When tetragonal CrBr2 in No. 136 is calculated with PBE+D3(BJ), the lattice constant a is 6.309 Å, the lattice constant c is 3.795 Å, the density is 4.656 g/cm³, the mean distance to the nearest neighbour is 2.571 Å and the shortest distance from Cr to another atom is 2.571 Å. In the lab, CrBr2 (monoclinic, C2/m) shows a density of 4.236 g/cm³ (298 K).

We ran MACE-MPA-0 (machine-learned potential) on γ-Si3N4 in Fd-3m (+1.5% biaxial strain in the (001) plane, other dimensions held) and found that its energy relative to the unstrained cell is 9.204 meV/atom and its mean in-plane stress, positive in tension is 11.20 GPa.

We ran PBE+D4 on rhombohedral BaCdF2Cl2 in No. 166 and found that its calculated band gap is 2.95 eV.

When low kalsilite (KAlSiO4) is calculated with mBJ, the electron effective mass is 0.56 electron masses.

We ran PBEsol on orthorhombic Hf3SnO8 in No. 65 and found that its electron effective mass is 0.66 electron masses.

We ran r2SCAN on monoclinic Ba2LaCr3O9 in No. 5 and found that its magnetic moment is 0.47 μB per atom.

We ran PBEsol on double perovskite LiSr2ReO6 in No. 225 (+2% uniaxial strain along [111]) and found that its energy relative to the unstrained cell is 2.452 meV/atom and its uniaxial stress, positive in tension is 3.242 GPa.

We ran PBE0@PBE on HfPtS4 in P2/m and found that its calculated smallest direct gap is 2.501 eV.

We ran MACE-MPA-0 (machine-learned potential) on tetragonal TiMoRu2 in No. 123 and found that its elastic constant C44 is 107.8 GPa, its Poisson's ratio (Hill average) is 0.322, its longitudinal speed of sound in a polycrystal is 6.365 km/s, its transverse speed of sound in a polycrystal is 3.259 km/s and its elastic Debye temperature is 445.5 K.

We ran HSE06 on cubic Ga4As3P in No. 215 and found that its calculated band gap is 1.36 eV. In the lab, Ga4As3P (alloy, F-43m) shows a band gap of 1.72 eV (film, photoluminescence).

When rhombohedral ScBi2InO6 in No. 148 is calculated with HSE06, the calculated band gap is 3.90 eV.

When tetragonal Pb2NbTiO6 in No. 123 (+3% uniaxial strain along [110]) is calculated with PBE, the lattice constant a is 4.065 Å, the lattice constant c is 8.009 Å, the density is 8.178 g/cm³, the mean distance to the nearest neighbour is 2.161 Å, the shortest distance from O to its first shell of neighbours is 1.989 Å and the longest distance from O to its first shell of neighbours is 2.032 Å.

We ran revPBE on tetragonal Na6O2BrI in No. 123 and found that its electron effective mass is 0.31 electron masses.

We ran AM05 on monoclinic CdCrMnO4 in No. 15 and found that its largest spin moment on one atom is 3.555 μB.

When an isolated sheet of PtS2 is calculated with PBEsol, the ionization energy is 6.36 eV.

We ran PBEsol on monoclinic Mn3PtNi8 in No. 12 and found that its volume is 11.2 Å³ per atom.